{"formula": "famatinite Cu₃SbS₄", "xc": "r²SCAN", "mean atomic volume [A^3/atom]": 19.4, "measured": "volume 19.49 Å³/atom (diffraction)"}
{"formula": "CsFeSe₂", "sg": "Immm, No. 71", "xc": "r²SCAN", "mean atomic volume [A^3/atom]": 33.0}
{"formula": "Mo₄CrFe₃Si₄", "sg": "Pm, No. 6", "xc": "r²SCAN", "mean atomic volume [A^3/atom]": 13.1}
{"formula": "pyrochroite Mn(OH)2", "sg": "P-3m1", "xc": "r²SCAN+U", "mean atomic volume [A^3/atom]": 9.0, "measured": "volume 8.20 Å³/atom (300 K, diffraction)"}
{"formula": "HgCd₂BeTe₄", "sg": "I4̄, No. 82", "xc": "r²SCAN+rVV10", "mean atomic volume [A^3/atom]": 31.0}
{"formula": "NaPdZn", "sg": "Imma, No. 74", "xc": "r²SCAN", "mean atomic volume [A^3/atom]": 17.4}
{"formula": "Sc2TiMn", "sg": "Fm-3m", "xc": "r²SCAN", "mean atomic volume [A^3/atom]": 20.4}
{"formula": "Ba3Ca2O5", "sg": "P-3m1", "xc": "r²SCAN", "mean atomic volume [A^3/atom]": 17.7}
{"formula": "Bi₂CrS₄", "sg": "P2₁/m, No. 11", "xc": "r²SCAN+rVV10", "mean atomic volume [A^3/atom]": 23.1}
{"formula": "CuGe₂O₅", "sg": "Pmma, No. 51", "xc": "r²SCAN+rVV10", "mean atomic volume [A^3/atom]": 12.6}
{"formula": "Al₂GeO₅", "sg": "Cmcm, No. 63", "xc": "r²SCAN", "mean atomic volume [A^3/atom]": 9.8}
{"formula": "ZrW₂N₄", "sg": "P3̄1m, No. 162", "xc": "r²SCAN+rVV10", "mean atomic volume [A^3/atom]": 11.3}